[PBE] In2AsP (P-4m2), ε_[001] = -1%, uniaxial (remark: without LO-TO splitting): highest zone-center phonon = 279 cm⁻¹
[PBEsol] CoAl (Pm-3m), constrained to the RuAl lattice: mean distance to the nearest neighbour = 2.582 Å, mean distance from the Co site to its 8 nearest neighbours = 2.582 Å
[PBE] SiGe (P-3m1), (11-20) plane strained biaxially by +2.4%, remaining dimensions unchanged: energy relative to the unstrained cell = 13.99 meV/atom, mean in-plane stress, positive in tension = 4.057 GPa
[r²SCAN] Mn2As (P4/nmm): volume = 16 Å³ per atom; vs experiment: volume 14.86 Å³/atom (diffraction)
[RPBE] Sc2InN3 (Immm), -1.2% biaxial strain in the (001) plane: calculated smallest direct gap = 1.579 eV
[PET-OMat-S (machine-learned potential)] Na3In (I4/mmm), at 4 GPa: volume = 25 Å³ per atom
[PBEsol] ScInN2 (R-3m): formation energy = -1.0 eV per atom
[PBE] MgB2SnO6 (R-3): lattice constant a = 4.766 Å, lattice constant c = 15.15 Å, density = 4.355 g/cm³, mean distance to the nearest neighbour = 1.533 Å; vs experiment: a = 4.707, c = 14.93 Å (diffraction)
[MACE-MPA-0+D3(BJ) (machine-learned potential)] Gd2O2Se (I4/mmm): volume = 18 Å³ per atom; vs experiment: Gd2O2Se (P-3m1): volume 17.81 Å³/atom (diffraction)
[rev-vdW-DF2] Hf2VS3Te3 (Cm) (remark: doubtful): volume = 24 Å³ per atom
[PBE] TaSiC2 (P6_3mc), ε_[1-100] = +4.5%, uniaxial: density of states within about 0.2 eV of the Fermi level = 0.359 states/eV per atom, energy relative to the unstrained cell = 24.05 meV/atom, uniaxial stress, positive in tension = 13.61 GPa
[PBE] rhombohedral perovskite CsGeBr3, biaxial ε∥ = +2%, (0001) plane: volume = 40 Å³ per atom
[PW91] MgCuPCl (Pmm2), +1.5% uniaxial strain along [100], other dimensions held: density of states within about 0.2 eV of the Fermi level = 0.268 states/eV per atom, mean Fermi velocity = 4.549 10⁵ m/s, energy relative to the unstrained cell = 0.958 meV/atom, uniaxial stress, positive in tension = 0.746 GPa
[PBEsol] GeSiO4 (C2), ε_[001] = -0.5%, uniaxial (remark: doubtful): hole mass (harmonic mean over directions) = 4.410 m_e
[PBEsol] SnSi5C3Ge3 (P3m1): density of states within about 0.4 eV of the Fermi level = 0.127 states/eV per atom
[PBEsol] GaAlNSb (Pmc2_1): density = 5.301 g/cm³, mean distance to the nearest neighbour = 2.125 Å, lattice constant a = 3.635 Å, lattice constant b = 6.597 Å, lattice constant c = 6.074 Å, mean distance from the Sb site to its 4 nearest neighbours = 2.661 Å
[BKS (force field)] rutile-type SiO2, [001], [110] shear strain component = +2.25%: energy relative to the unstrained cell = 3.317 meV/atom, shear stress = 6.198 GPa
[PBEsol] PdZnP4 (Pc), -3% uniaxial strain along [001] (remark: doubtful: the gap is so narrow that the bands may be inverted): electron effective mass = 0.29 electron masses
[PET-OMat-S (machine-learned potential)] α-Co, biaxial ε∥ = -0.8%, (0001) plane (remark: without LO-TO splitting): highest zone-center phonon = 265 cm⁻¹
[GFN1-xTB (tight binding)] Ti3GaN4 (P3m1): volume = 10 Å³ per atom
[HSE06] FeCr2Te4 (Fd-3m): magnetic moment = 0.3 μB per atom
[r2SCAN+D3(BJ)-ATM] NaLaZr2O6 (Amm2): lowest optical phonon at the zone centre (negative if imaginary) = -72.44 cm⁻¹
[GW (G0W0@PBE)] YAlO3 (R32): calculated band gap = 6.1 eV
[r2SCAN+rVV10] WMo2VTe8 (Pm) (remark: doubtful: it includes the strain energy of another functional's geometry): formation energy = -0.3 eV per atom
[HSE06] Al4TeSe2S (P3m1): calculated band gap = 1.2 eV
[GW (G0W0@PBE)] GaAlSb2 (P3m1): calculated band gap = 0.8 eV
[LDA (VWN)] Mn (Fmmm): density of states within about 0.4 eV of the Fermi level = 1.849 states/eV per atom, largest spin moment on one atom = 1.123 μB; vs experiment: Mn (I-43m): ordered moment 0.6 μB (for Mn)
[r²SCAN] MnNiAs (P-62m), at 6 GPa: magnetic moment = 1.2 μB per atom
[r²SCAN] Pb2ZrTaO6 (P4/mmm): density of states within about 0.2 eV of the Fermi level = 0.445 states/eV per atom
[PBE] SnCSi6 (P-42m), biaxial ε∥ = -1.5%, (001) plane: strain normal to the (001) plane = 1.290 %
[PBE] Ti3Ta3Al2C4 (P3m1): lattice constant a = 3.097 Å, lattice constant c = 18.78 Å, density = 8.390 g/cm³, mean distance to the nearest neighbour = 2.268 Å, shortest distance from C to its first shell of neighbours = 2.086 Å, longest distance from C to its first shell of neighbours = 2.217 Å
[PBEsol] Li6ZnS4 (P6_3mc): electron effective mass = 0.35 electron masses